Simulation summary

Compound; Space group; Case; Theory; Remark; Volume [Å³/atom]; experiment
Mg2Ni4AsP3; Amm2, orthorhombic; -; HSE06; -; 13.6; -
Cs3Rb5Te4; Pm, monoclinic; -; PET-OMat-S+D3(BJ) (machine-learned potential); -; 47.4; -
Cd3Hg5S6Se2; P3m1, trigonal; -; HISS; -; 26.1; -
rock-salt CdS; Fm-3m, cubic; under biaxial strain of -1% in the (001) plane; SCAN+rVV10; -; 19.8; unstrained CdS (F-43m): volume = 24.81 Å³/atom (diffraction)
1T-TiTe2; P-3m1, trigonal; -; r2SCAN+D3(BJ); -; 27.0; volume = 26.76 Å³/atom (diffraction)
Ag2TeI4; I4/m, tetragonal; under biaxial strain of -1.6% in the (100) plane; r²SCAN; -; 36.4; -
Ca2CuO2F2; I4/mmm, tetragonal; -; r2SCAN+rVV10; -; 12.5; -
RbSrCO3F; P-6m2, hexagonal; -; r²SCAN; -; 16.7; volume = 16.65 Å³/atom (293 K, diffraction)
wurtzite BeSe; -; under biaxial strain of +1.5% in the (11-20) plane; GFN1-xTB (tight binding); -; 17.5; -
CaAu3B; P-6m2, hexagonal; -; vdW-DF-C09; -; 17.5; -
cubic BaSi2; -; +1% [001] uniaxial strain; PBEsol; -; 24.7; unstrained BaSi2 (P-3m1): volume = 25.20 Å³/atom (diffraction)
MoHgInF6; P312, trigonal; -; HISS; -; 23.4; -
InGa2As3; Cmc2_1, orthorhombic; -; r²SCAN; -; 24.6; -
Ru3PtCu2Al6; I4mm; -; r²SCAN; -; 13.3; -
BeZnSe2; P3m1, trigonal; -; PBEsol; -; 19.6; -
Fe3Ge; Pm-3m, cubic; -1% [111] uniaxial strain; BEEF-vdW; -; 12.1; unstrained Fe3Ge (P63/mmc): volume = 12.21 Å³/atom (diffraction)
Ru2Al3; I4/mmm, tetragonal; -; PET-MAD-S 1.6 (machine-learned potential); -; 13.6; -
Si2CGe; P-4m2, tetragonal; -1% [100] uniaxial strain; GFN1-xTB (tight binding); -; 16.2; -
YAgGa2Al; F222, orthorhombic; -; PET-OMat-S (machine-learned potential); -; 19.3; -
Mg2Sc6C; Fm-3m, cubic; -; r²SCAN; -; 22.0; -
TiCuAl; Imma, orthorhombic; -; r²SCAN; -; 14.5; -
Zr2Sn2PtS10; P-3m1; at 1.5 GPa; rVV10; -; 21.6; -
K2SnGeTe4; Fmm2, orthorhombic; -; PBEsol; -; 42.2; -
K2PtF4Cl2; I4/mmm, tetragonal; -; optB88-vdW; -; 18.9; -
Al2B3N5; Imm2; -; r²SCAN; -; 7.6; -
RbO3Cl; R3m, rhombohedral; -; WC; -; 16.8; volume = 17.51 Å³/atom (diffraction)
Sc2SiSe; C2/m, monoclinic; -; HSEsol; -; 20.0; -
CuNiBi2In8; I4/mmm, tetragonal; -; r2SCAN+rVV10; -; 25.3; -
L12 FeCu3; Pm-3m; -; SevenNet-0 (machine-learned potential); not the ground state; 12.1; -
Hf2C; P-31m; -; PET-OMat-S (machine-learned potential); -; 16.2; -
Bi2Pt; Fm-3m, cubic; -; PBEsol; -; 25.8; Bi2Pt (Pa-3): volume = 25.09 Å³/atom (diffraction)
NbAgRu; P6_3/mmc, hexagonal; -; rVV10; -; 16.9; -